DFT results

When Sc6P3TeSe2 (C2/m) is calculated with DFT (PBEsol) (remark: without LO-TO splitting), the top zone-centre optical mode is 373 cm⁻¹.
When the Ti-Ir-Au compound TiIr2Au (P4/mmm) is calculated with DFT (PBEsol), the Debye temperature Θ_D from the average sound velocity is 379.8 K.
When HPbSI (C2/m) is calculated with optPBE-vdW, the average volume per atom is 27.5 Å3/atom.
When FrOsF6 (francium osmium fluoride) (R-3m) is calculated with DFT (PBEsol) (remark: doubtful), the electron effective mass is 5.33 m0.
We ran r²SCAN+D3(BJ)-ATM on LuSc3N2O3 (Cm) and found that its electron effective mass is 1.12 m0.
We ran mBEEF on LaSiGe (P6/mmm) (remark: doubtful: it includes the strain energy of another functional's geometry) and found that its formation energy per atom is -0.59 eV per atom.
When HfTi2S6 (hafnium titanium sulfide) (P-31m) is calculated with HSE06+D3(BJ), the average volume per atom is 19.0 Å3/atom.
We ran DFT (PBEsol) on Hf4N2AsTe (P-6m2) and found that its incompressibility is 175 GPa.
We ran MACE-MPA-0 (machine-learned potential) on YAgTe2 (P2/m) (remark: without LO-TO splitting) and found that its top zone-centre optical mode is 165 cm⁻¹.
We ran r2SCAN meta-GGA on the Zr-Ag-Ga compound ZrAgGa2 (P4/mmm) and found that its lowest optical phonon frequency at Γ (imaginary shown as negative) is 90.41 cm⁻¹.
We ran vdW-DF3-opt1 on the Sc-Ag-Sn compound ScAgSn (P-6m2) and found that its average volume per atom is 20.3 Å3/atom. Experiment gives ScAgSn (P-62m) a volume of 20.94 Å³/atom (293 K, diffraction).
We ran MACE-MPA-0 (machine-learned potential) on LaSeO (Cmce) and found that its average volume per atom is 21.0 Å3/atom.
When KCaIrH6 (F-43m) is calculated with HSE06 hybrid DFT, the formation energy per atom is -0.59 eV per atom.
When RbHg4P2Bi (R-3m) is calculated with PET-MAD-S 1.6 (machine-learned potential), the formation energy per atom is -0.04 eV per atom.
We ran DFT (PBEsol) on ordered Al1.5Ga2.5CO4 (P1) and found that its polycrystalline shear modulus in the Voigt-Reuss-Hill approximation is 58.34 GPa, its Young's modulus E in the Hill approximation is 150.3 GPa, its maximum phonon frequency at Γ (simulation cell) is 853.9 cm⁻¹, its formation energy referenced to the Cmc21 phases of Al4CO4 and Ga4CO4 is -2.348 meV per atom, its Poisson's ratio (Hill) is 0.288 and its longitudinal sound velocity v_l (polycrystalline) is 6.949 km s⁻¹.
We ran r2SCAN meta-GGA on KClF2 (C2/m) (remark: without LO-TO splitting) and found that its top zone-centre optical mode is 463 cm⁻¹.
When ScSeF (C2/m) ((001)-plane biaxial strain: +2.25%) is calculated with vdW-DF, the average volume per atom is 19.8 Å3/atom.
We ran r2SCAN meta-GGA on Sn8S3Se4Te (R3m) (remark: doubtful: the gap is so narrow that the bands may be inverted) and found that its reciprocal of the direction-averaged inverse hole effective mass is 0.226 m0.
We ran r2SCAN meta-GGA on Ruddlesden–Popper Sr3Ti2O7 (I4/mmm) (+1.5% [100]/[001] shear strain) and found that its ε(0) is 126.8. Experimentally, unstrained Sr3Ti2O7 (I4/mmm) has a static permittivity of 58 (ceramic, microwave frequency).
When ordered In0.8Ga0.2P0.2As0.8 (R3m) ((0001)-plane biaxial strain: +4.5%) is calculated with r2SCAN meta-GGA, the lattice parameter along the a axis is 4.420 Å, the c-axis lattice parameter is 50.67 Å, the ρ is 4.996 g/cm^3, the mean NN distance is 2.590 Å, the shortest Ga–neighbor distance in the first coordination shell is 2.367 Å and the largest Ga–ligand distance in the first coordination shell is 2.643 Å.
We ran MACE-MPA-0 (machine-learned potential) on HgZnSeS (Cc) (-2.4% uniaxial strain along [010]) and found that its lowest optical phonon frequency at Γ (imaginary shown as negative) is 34.00 cm⁻¹.
When Ca2LaTaO6 (calcium lanthanum tantalum oxide) (R-3) is calculated with r2SCAN meta-GGA (remark: without LO-TO splitting), the top zone-centre optical mode is 764 cm⁻¹.
When MoSi2-type Au2Al ((110)-plane biaxial strain: +3%) is calculated with EAM (force field), the total energy per atom referenced to zero strain is 14.85 meV per atom and the avg. in-plane stress (+ = tension) is 4.202 GPa.
When α-Sn (Fd-3m) ((001)-plane biaxial strain: -2.4%) is calculated with DFT-LDA, the calculated bandgap is 0.00 eV. Measurements on unstrained Sn (α (gray tin), Fd-3m) find a band gap of 0.0 eV (zero-gap).